Simulation summary

PBEsol run on SiRuGe (P4/nmm, #129) finished: elastic constant C33 = 359.3 GPa, elastic constant C44 = 60.20 GPa, Drude plasma energy (mean over directions) = 3.426 eV, Drude plasma energy (in the basal plane) = 3.086 eV, Drude plasma energy (along c) = 4.022 eV, resistivity times mean free path, ρλ (mean over directions) = 24.10 10⁻¹⁶ Ω m²
revTPSS run on hcp lanthanum (P6₃/mmc, #194), (10-10) biaxial strain, ε = -2.25% finished: density of states within about 0.2 eV of the Fermi level = 1.777 states/eV per atom
PET-OMAD-S (machine-learned potential) run on 3C-silicon carbide, at p = 8 GPa finished: shear modulus (Hill average) = 178.7 GPa, Young's modulus (Hill average) = 430.9 GPa, elastic constant C11 = 401.4 GPa, elastic constant C12 = 165.1 GPa, elastic constant C44 = 235.9 GPa, Poisson's ratio (Hill average) = 0.205; vs lab value: SiC (3C (β), F-43m) at ambient pressure: Poisson's ratio = 0.14; SiC (3C, F-43m) at ambient pressure: C11 = 395 GPa (single crystal); SiC (beta, F-43m) at ambient pressure: Young's modulus = 410 GPa (ceramic, sintered); SiC (cubic, F-43m) at ambient pressure: C12 = 142 GPa; SiC (β, F-43m) at ambient pressure: shear modulus = 186 GPa, C44 = 256 GPa (single crystal, 298 K)
PBEsol run on YRu₂Si₂ (I4/mmm, #139) finished: density = 7.090 g/cm³, mean distance to the nearest neighbour = 2.515 Å, lattice constant a = 4.138 Å, lattice constant c = 9.499 Å, mean distance from the Si site to its 5 nearest neighbours = 2.384 Å; vs lab value: a = 4.158, c = 9.546 Å (ThCr2Si2-type body-centered tetragonal, quoted experimental structure)
PBEsol run on B2 PdCu (Pm-3m, #221) (remark: without LO-TO splitting) finished: top optical phonon = 223 cm-1
PET-OMat-S (machine-learned potential) run on B2 TiRu (Pm-3m, #221), (110) biaxial strain, ε = +2% finished: lowest optical phonon at the zone centre (negative if imaginary) = 191.3 cm⁻¹
PBEsol run on blue gold (AuIn₂), at p = 3 GPa finished: volume = 22 Å³/atom; vs lab value: AuIn2 (Fm-3m) at ambient pressure: volume = 22.91 Å³/atom (diffraction)
r2SCAN run on rock-salt cesium chloride (Fm-3m, #225) finished: volume = 43 Å³/atom; vs lab value: volume = 43.24 Å³/atom (diffraction)
PBEsol run on B3 beryllium selenide finished: mean lattice thermal conductivity at 300 K = 108.5 W/(m K), mean lattice thermal conductivity at 300 K with a single isotope of each element = 263.9 W/(m K)
PBE run on rock-salt calcium oxide, uniaxially strained by +3% along [001] finished: volume = 15 Å³/atom; vs lab value: unstrained CaO (Fm-3m): volume = 13.91 Å³/atom (diffraction)
PBEsol run on zinc-blende aluminum nitride finished: density = 3.247 g/cm³, mean distance to the nearest neighbour = 1.895 Å, lattice constant a = 4.377 Å, mean distance from the N site to its 4 nearest neighbours = 1.895 Å; vs lab value: a = 4.38 Å (zincblende); AlN (point group 6mm, P63mc): density = 3.26 g/cm³
LDA run on zinc-blende aluminum arsenide (F-43m, #216), ε = +4.5% along [001], all other strain components zero finished: calculated smallest direct gap = 1.641 eV; vs lab value: unstrained AlAs (zincblende, F-43m): smallest direct gap = 3.02 eV (300 K, earlier measurement quoted from literature)
HSE06 run on ordered PbS₀.₅Se₀.₅ (P3m1, #156) finished: calculated smallest direct gap = 1.175 eV; vs lab value: PbS0.5Se0.5 (alloy, Fm-3m): band gap = 0.33 eV (300 K)
PET-OMAD-S (machine-learned potential) run on L10 PtZn (P4/mmm) (remark: without LO-TO splitting) finished: top optical phonon = 201 cm-1
PET-OMAD-S (machine-learned potential) run on zinc-blende beryllium telluride finished: Poisson's ratio (Hill average) = 0.229, longitudinal speed of sound in a polycrystal = 4.625 km/s, transverse speed of sound in a polycrystal = 2.741 km/s, elastic Debye temperature = 322.0 K
revTPSS run on ordered CdS₀.₅Se₀.₅ (P-4m2, #115), (001) biaxial strain, ε = -0.8% finished: mean electron mass = 0.10 m_e